potassium sodium hexafluorosilicate (KNaSiF6) [#149] | r²SCAN | mean atomic volume: 15.1 Å³/atom [experimental value: KNaSiF6 (Pnma): volume 13.94 Å³/atom (diffraction)]
Na3Al3(BO3)4 [#220] | r²SCAN (remark: without LO-TO splitting) | top zone-centre optical mode: 1420 cm⁻¹